DFT results

Within r2SCAN+rVV10, SnB2S4 (No. 66) is found to have a net spin moment of 0.0 μ_B/atom.

The (21-32) surface of Al3Zr5N (No. 193) was studied in DFT-PBEsol, where its E_vac − EF equals 3.6 eV.

Within DFT-HSE06, corundum-type In2O3 (No. 167) is found to have an electron complexity factor (HSE06) of 1, a HSE06 conduction-band effective mass in the light-mass direction of 0.21 m_e, a largest principal electron effective mass (HSE06) of 0.22 m_e, an assured n-type complexity factor calculated with the HSE06 hybrid functional of 1, an assured electron density-of-states effective mass (HSE06) of 0.21 m_e and a minimum vertical separation between the two lowest conduction bands near the CBM (HSE06, up to 5 eV) of 4.38 eV.

Within r2SCAN+rVV10, ordered Hg0.4Cd0.4Zn0.2Te (No. 119) is found to have a density ρ of 6.63 g cm⁻³, an energy above the lowest-energy combination of other phases of 11 meV/atom and an E_coh of 2.20 eV per atom.

Within DFT-r2SCAN, the (110) surface of ordered VW0.5Mo0.5 (No. 216) is found to have a γ_surf of 3.0 J m⁻².

double perovskite WMnBa2O6 was studied in r2SCANh, where its theoretical VBM–CBM gap equals 2.8 eV.

The (110) surface of Hf (Fm-3m) was studied in DFT-r2SCAN, where its E_vac − EF equals 3.3 eV. As measured, Hf (P63/mmc) has a work function of 3.53 eV (thermal work function, thermionic).

C14 Laves phase Tc2Zr was studied in DFT-r2SCAN, where its volume equals 17 A^3/atom. In the lab, Tc2Zr (P63/mmc) shows a volume of 17.01 Å³/atom (diffraction).

Ni15ZrSb4 (No. 123) was studied in DFT-r2SCAN (remark: the magnetic order is undecided), where its maximum on-site magnetic moment equals 0.13 μ_B, its volume magnetization μ0M equals 0.04 T, its magnitude of the spin polarisation of the Fermi-level density of states equals 15 % and its energetic preference for ferromagnetism over the lowest-lying alternative ordering equals 1 meV per magnetic atom.

Within RPBE, the (110) surface of Au2ZrGa (Fm-3m) (slab: large) is found to have a DFT-RPBE CO adsorption energy of -1.24 eV.

Nb2ZnBa3O9 (No. 164) was studied in DFT-r2SCAN, where its elongation of the crystal's equilibrium form equals 1, its equilibrium crystal shape (ECS) flatness equals 1.18, its fraction of the Wulff shape covered by the predominant {hkl} family equals 50 %, its weighted surface energy γ̄ (Wulff shape) equals 0.98 J m⁻², its ΔEf (5 nm particle) equals -2.908 eV per atom and its equilibrium crystal shape (ECS) sphericity Ψ equals 0.94.

Within the study of a defect (r2SCAN, against HSE06's band edges), the Cu_i defect in ordered Cd0.75Zn0.25Te (No. 121) is found to have a mid-gap defect formation energy in the most favourable chemical-potential limit of 1.01 eV and a formation energy of the interstitial with the Fermi level at midgap, referenced to the pure element of 1.01 eV.

Within DFT-r2SCAN, tetragonal LaVO4 (I41/amd) is found to have a formation energy from the elements of -3.3 eV per atom.

TeOF2 (No. 4) was studied in r2SCAN+rVV10, where its density ρ equals 5.16 g cm⁻³, its energy above the lowest-energy combination of other phases equals -6 meV/atom and its E_coh equals 3.65 eV per atom.

Hf2ScN3 (No. 71) was studied in DFT-r2SCAN, where its bulk modulus equals 260 GPa.

CdCu2SiTe4 (No. 31) was studied in r2SCAN+rVV10, where its formation energy from the elements equals -0.2 eV per atom.